Q: What does rigid-ion Morse (force field) give for SrZnO2 (R-3m) (remark: doubtful: it relaxed to a cell whose proportions differ from the given one's by over 8%)?
A: The softest optical mode frequency at q = 0 (negative if unstable) is -81.82 cm-1.

Task: estimate the mBJ result for K₂SnMg₂Te₄ (No. 12).
Answer: calculated minimum direct band gap 1.631 eV

Task: estimate the r2SCAN meta-GGA result for GaAlIn2Sb4 (Cm) (remark: without LO-TO splitting).
Answer: ω_max(Γ) 307 cm-1

Q: What does HSE06+D3(BJ) give for Hf2N2AtBr (C2/c)?
A: The incompressibility is 47 GPa.

When unstrained CaTe (Fm-3m) is measured, the volume is 31.93 Å³/atom (diffraction).
Q: What does PET-OMat-S (machine-learned potential) give for rock-salt CaTe (No. 225) (ε_biax = -2.4% in the (001) plane)?
A: The cell volume per atom is 31.5 Å^3/atom.

Q: What does r2SCAN meta-GGA give for Be₂CdZnTe₄ (No. 156)?
A: The softest optical mode frequency at q = 0 (negative if unstable) is 29.38 cm-1, the average high-frequency dielectric constant is 7.203 and the orientationally averaged refractive index in the long-wavelength limit is 2.684.

Task: estimate the DFT (PBEsol) result for PtAl₄Ge (No. 123).
Answer: softest optical mode frequency at q = 0 (negative if unstable) 105.9 cm-1, basal-plane ρe-ph at 300 K 22.07 μΩ-cm, ρph(300 K) along c 24.03 μΩ-cm, λ 0.406 and electronic mean free path at T = 300 K 11.64 nm

Q: What does r2SCAN meta-GGA give for MgCd₃S₃Te (No. 31) (remark: without LO-TO splitting)?
A: The ω_max(Γ) is 339 cm-1.

Task: estimate the vdW-DF-cx result for Sc₃H₂FBr₃I₃ (No. 8).
Answer: ΔH_mix relative to ScHBrI (R3m) and ScFBrI (R3m) -0.960 meV per atom

Q: What does PBEsol on HSE06 bands + spin-orbit coupling give for BaTiN2 (P4/nmm) (remark: doubtful)?
A: The mobility of electrons parallel to the c axis at T = 300 K is 0.036 cm²/(V s).

Task: estimate the r2SCAN meta-GGA result for HfV₂MoO₆ (No. 146) (remark: doubtful).
Answer: magnetization M 0.20 μ_B/atom

Task: estimate the r2SCAN meta-GGA result for Y₂HfO₅ (No. 63).
Answer: cell volume per atom 15.5 Å^3/atom

Task: estimate the revPBE0+SOC result for Cs4Pt2S2TeSe (Cm).
Answer: calculated bandgap energy 2.77 eV

Task: estimate the r2SCAN+SOC result for Li₂BaCaSb₂ (No. 164).
Answer: electron band mass 0.40 m₀

Task: estimate the DFT (PBEsol) result for ScGaAl2N4 (Cmmm) (at 16 GPa) (remark: without LO-TO splitting).
Answer: ω_max(Γ) 792 cm-1

Q: What does r2SCAN meta-GGA give for LiI₂ (No. 2)?
A: The calculated minimum direct band gap is 1.780 eV.

Q: What does r2SCAN+SOC give for NbMoCu₂Al₄ (No. 115)?
A: The DOS within ~0.2 eV of EF is 0.632 states/eV per atom.

Task: estimate the r2SCAN meta-GGA result for Cu2InBSe4 (I-4).
Answer: directionally averaged hole effective mass (harmonic mean) 0.315 m₀

Q: What does HSE06 hybrid DFT give for Mg₂Zn₃CdS₂Se₄ (No. 1) (remark: without LO-TO splitting)?
A: The ω_max(Γ) is 346 cm-1.

Q: What does PBEsol+SOC give for NaIrS₂ (No. 156)?
A: The directionally averaged hole effective mass (harmonic mean) is 1.034 m₀.

Task: estimate the rSCAN result for CsAuMgTe₂ (No. 67) (ε_biax = +1.5% in the (010) plane).
Answer: calculated minimum direct band gap 2.805 eV

Task: estimate the DFT (PBEsol) result for K₂CdBr₂Cl₂ (No. 12) (ε_biax = -0.75% in the (001) plane).
Answer: cell volume per atom 29.6 Å^3/atom

Q: What does MACE-MPA-0 (machine-learned potential) give for pyrochlore Lu₂V₂O₇ (No. 227) (+2.4% [110] uniaxial strain)?
A: The E(ε) − E(0) is 4.223 meV per atom and the stress along the uniaxial loading direction (positive for tension) is 4.984 GPa.

Q: What does GW (G0W0@r2SCAN) give for Cd3Zn3S2Te4 (P3m1)?
A: The calculated bandgap energy is 1.02 eV.